First-principles data

Q: What does PET-OMAD-S (machine-learned potential) give for Sr3Ga2As4 (C2/m) ([010] axis strained uniaxially by +1%)?
A: The volume is 25.7 Å³ per atom.

Task: estimate the DFT-LDA result for chalcopyrite copper gallium telluride ([100] axis strained uniaxially by +1.5%).
Answer: hole mass (harmonic mean over directions) 0.094 m_e, energy relative to the unstrained cell 0.934 meV/atom and uniaxial stress, positive in tension 0.782 GPa
Measurements on CuGaTe2 (I-42d) find a hole mass of 0.65 m_e (powder, doped, 300 K, density-of-states mass from measured Seebeck and Hall data).

Q: What does EAM (force field) give for Co2NiCu2 (C2/m)?
A: The lowest optical phonon at the zone centre (negative if imaginary) is 136.9 cm⁻¹.

Q: What does LAK give for CuRh5Al9 (R3)?
A: The density of states within about 0.4 eV of the Fermi level is 0.411 states/eV per atom.